Computed values

## ordered Hg$_{0.25}$Zn$_{0.75}$S$_{0.25}$Se$_{0.75}$ in Cm, (010)-oriented surface, 4.0 Å film
DFT-r2SCAN results
calculated minimum direct energy gap: 2.381 eV

## SnS in P4/nmm, (001)-oriented surface, 11.8 Å film
DFT-PBEsol results
calculated minimum direct energy gap: 0.920 eV
lab value: bulk SnS (alpha-SnS, orthorhombic Pnma): smallest direct gap = 1.3 eV (single crystal, 300 K, spectroscopic ellipsometry)

## Ti2FePtSb2 in I-42d, (110) surface, 8.5 Å film
vdW-DF3-opt2 results
calculated minimum direct energy gap: 0.232 eV

## RbTlS in P3m1, (11-20) surface, 4.3 Å film
DFT-HSE06 results
calculated minimum direct energy gap: 2.521 eV

## ordered In$_{0.5}$Al$_{0.5}$P in I-42d, (110)-oriented surface, 4.0 Å film
WC results
calculated minimum direct energy gap: 2.151 eV
lab value: In0.5Al0.5P (alloy, F-43m): smallest direct gap = 2.61 eV (film, 6e+17 carriers per cm³, p-type cladding layer in laser structure, photoreflectance)

## K$_2$CuNbSe$_4$ in Fddd
HISS results
calculated minimum direct energy gap: 2.981 eV

## KLiMgO$_2$ in C2/m, (110)-oriented surface, 9.5 Å film
DFT-HSE06 results
calculated minimum direct energy gap: 3.205 eV

## Cs$_2$Se in Fdd2, (010)-oriented surface, 9.6 Å film
DFT-r2SCAN results
calculated minimum direct energy gap: 2.233 eV

## ordered In$_{0.5}$Ga$_{0.5}$Se in P3m1, isolated sheet, 2 layers
vdW-DF-cx results
calculated minimum direct energy gap: 1.077 eV

## ordered Mg$_{0.4}$Zn$_{0.6}$Se$_{0.4}$Te$_{0.6}$ in R3m
DFT (LDA) results
calculated minimum direct energy gap: 0.688 eV

## BiSbTe3 in Pmn21
r2SCAN+D4 results
calculated minimum direct energy gap: 0.803 eV

## CsPdBr$_3$ in C2/c, (110)-oriented surface, 12.7 Å film
DFT-HSE06 results
calculated minimum direct energy gap: 2.419 eV

## Ba$_2$CdB$_2$O$_6$, slab model of the (100) surface, about 8 Å thick
EV93 results
calculated minimum direct energy gap: 2.370 eV

## Na2CdSiSe4 in I-42m, (001) surface, 9.9 Å film
HISS results
calculated minimum direct energy gap: 0.907 eV

## Na$_2$MgSnSe$_4$ in I-4
HISS results
calculated minimum direct energy gap: 3.063 eV

## Bi$_2$Se$_2$Te in R3m
HSE06+D3 results
calculated minimum direct energy gap: 0.829 eV
lab value: Bi2Se2Te (alloy, R-3m): band gap = 0.25 eV (ARPES at 10-80 K)